PET-OMat-S (machine-learned potential) gives Ca2DyS3 [P-3m1, no. 164] a lowest optical phonon at the zone centre (negative if imaginary) of 101.5 cm⁻¹.

MACE-MPA-0 (machine-learned potential) predicts that CsRbH2 [R3m, no. 160] has a shear modulus (Hill average) of 8.35 GPa, a Young's modulus (Hill average) of 21.11 GPa, an elastic constant C11 of 24.82 GPa, an elastic constant C12 of 11.29 GPa, an elastic constant C13 of 7.33 GPa and an elastic constant C33 of 32.49 GPa.

r²SCAN+SOC gives LaAg2Sn2 [I4/mmm, no. 139] a volume of 24.7 Å³/atom.

DFT (PBEsol) gives CoCuAl2 [P4/mmm] an elastic constant C13 of 135.7 GPa, an elastic constant C33 of 222.6 GPa, an elastic constant C44 of 125.4 GPa, a Drude plasma energy (mean over directions) of 5.403 eV, a Drude plasma energy (in the basal plane) of 5.814 eV and a Drude plasma energy (along c) of 4.468 eV.

r²SCAN+SOC gives Lu2AsTe [R3m, no. 160] a volume of 25.1 Å³/atom.

DFT (PBEsol) predicts that Ga4GeAs2Se [I-42m] has a lowest optical phonon at the zone centre (negative if imaginary) of 67.52 cm⁻¹.

r2SCAN meta-GGA predicts that KIrTe2 [P-3m1, no. 164] has a lowest optical phonon at the zone centre (negative if imaginary) of 93.14 cm⁻¹, a mean lattice thermal conductivity at 300 K of 6.822 W/(m K), a lattice thermal conductivity across the c axis at 300 K of 9.310 W/(m K), a lattice thermal conductivity along the c axis at 300 K of 1.848 W/(m K) and a mean lattice thermal conductivity at 300 K with a single isotope of each element of 6.984 W/(m K).

DFT (PBEsol) gives Zn2SnGeN4 [I-4, no. 82] a hole mass (harmonic mean over directions) of 0.251 m_e, a shear modulus (Hill average) of 79.32 GPa, a Young's modulus (Hill average) of 204.8 GPa, an elastic constant C11 of 220.7 GPa and an elastic constant C12 of 129.7 GPa.

BEEF-vdW gives Ru2AgGa4 [I4/mmm] a density of states within about 0.2 eV of the Fermi level of 0.500 states/eV per atom.

In experiments on Co2B (I4/mcm), the ordered moment is 0.8 μB (tetragonal CuAl2-type, for Co). WC gives Co2B [I4/mcm, no. 140] a density of states within about 0.2 eV of the Fermi level of 1.018 states/eV per atom, a spin polarisation near the Fermi level of -49.38 % and a largest spin moment on one atom of 1.005 μB.

PET-MAD-S 1.6 (machine-learned potential) gives Fr2AsCl5 [I4mm] (+0.75% biaxial strain in the (001) plane) an energy relative to the unstrained cell of 0.641 meV/atom and a mean in-plane stress, positive in tension of 0.431 GPa.

LAK predicts that RuTiAl [I4mm, no. 107] has a density of states within about 0.2 eV of the Fermi level of 0.366 states/eV per atom, a mean Fermi velocity of 2.847 10⁵ m/s, a spin polarisation near the Fermi level of 30.29 % and a largest spin moment on one atom of 0.631 μB.

r²SCAN-L gives BaAg2Si2 [I4/mmm, no. 139] a formation energy of -0.24 eV/atom.

HISS predicts that BaYZn4 [Immm, no. 71] (remark: doubtful: it relaxed to a cell whose proportions differ from the given one's by over 8%) has a calculated band gap of 0.00 eV.

BLYP gives RbScGeCl6 [P312, no. 149] a volume of 34.1 Å³/atom.

rVV10 predicts that Ti2Ag [I4/mmm] has a volume of 17.5 Å³/atom.